When Nb3VO8F4 (Pmm2) is calculated with HSE06 hybrid DFT, the formation energy is -2.86 eV per atom.
When Ti4Ni (I4/m) is calculated with EAM (force field), the lowest optical phonon at the zone centre (negative if imaginary) is 140.3 cm⁻¹.
We ran r2SCAN meta-GGA on AlGaSSe2 (Pmm2) and found that its volume is 27.4 Å³ per atom.
We ran DFT (PBEsol) on W3Co2Al3 (P-62m) (-1.2% biaxial strain in the (11-20) plane) and found that its volume is 14.0 Å³ per atom.
We ran r2SCAN meta-GGA on Pt5Zn3 (R-3m) and found that its formation energy is -0.43 eV per atom.
We ran r2SCAN meta-GGA on Hf6PtSn (P-3) (+4.5% biaxial strain in the (0001) plane) and found that its volume is 21.5 Å³ per atom.
When AgNi8CuSn2 (P3m1) is calculated with PET-OMat-S (machine-learned potential), the volume is 12.9 Å³ per atom.
When LiBiO2 (P4/nmm) is calculated with TPSS, the mean electron effective mass is 0.21 electron masses.
When δ-WC (-1.5% biaxial strain in the (11-20) plane) is calculated with r2SCAN meta-GGA, the volume is 10.2 Å³ per atom. As measured, unstrained WC (P-6m2) has a volume of 10.38 Å³/atom (300 K, diffraction).
When Y3Rh2ZnAu2 (Ama2) (+4.5% shear strain between [100] and [001]) is calculated with PET-MAD-S 1.6 (machine-learned potential), the energy relative to the unstrained cell is 5.564 meV/atom and the shear stress is 1.919 GPa.
When Co6Ga5Ge (Cmmm) (spins ferromagnetic) is calculated with DFT (PBEsol), the density of states within about 0.4 eV of the Fermi level is 0.583 states/eV per atom, the spin polarisation near the Fermi level is 20.24 % and the largest spin moment on one atom is 0.375 μB.
When C5H8Te3 (C2/c) (at 6 GPa) is calculated with HSE06+D3, the calculated band gap is 0.62 eV.
We ran DFT (PBEsol) on PtSi2 (C2/m) and found that its volume is 15.5 Å³ per atom.
We ran HSE06+BSE on Hg2Be2S3Te (Cm) and found that its median energy of the optical transitions is 4.844 eV.
We ran TM on C8H5ClN4 (P-1) (+1% biaxial strain in the (001) plane) and found that its calculated smallest direct gap is 2.817 eV.
We ran DFT-LDA on CsBiSSe (R3m) (+0.8% biaxial strain in the (0001) plane) and found that its volume is 30.7 Å³ per atom.
We ran TM on MgGeZnSe3 (P3m1) (remark: doubtful: the cell isn't fully relaxed) and found that its formation energy is -0.61 eV per atom.
We ran r2SCAN+rVV10 on Sr2TeBr2 (R-3m) and found that its volume is 37.0 Å³ per atom.
When Co4N (Pm-3m) is calculated with AM05+SOC, the net magnetic moment is 1.23 μB per atom.
We ran r2SCAN meta-GGA on Sc3RhCu2Ge3 (Amm2) and found that its density of states within about 0.2 eV of the Fermi level is 0.515 states/eV per atom.
We ran r2SCAN meta-GGA on CuAl4Sb4Te (Cm) and found that its density of states within about 0.2 eV of the Fermi level is 0.302 states/eV per atom.
We ran r2SCAN+D3(BJ)-ATM on C6Cl2N4S2 (P2_1/c) (at 6 GPa) and found that its mean electron effective mass is 1.21 electron masses.
When LiSeAsS (Cm) is calculated with DFT (PBEsol), the lowest optical phonon at the zone centre (negative if imaginary) is -42.84 cm⁻¹, the onset of strong absorption (10 per μm) is 0.580 eV, the reflectance at 589 nm is 50.67 %, the refractive index at 589 nm is 2.589, the extinction coefficient at 589 nm is 2.848 and the refractive index at 193 nm is 2.058.
We ran GW (G₀W₀@HSE06) on AgFeS2 (I-4) and found that its calculated smallest direct gap is 2.590 eV.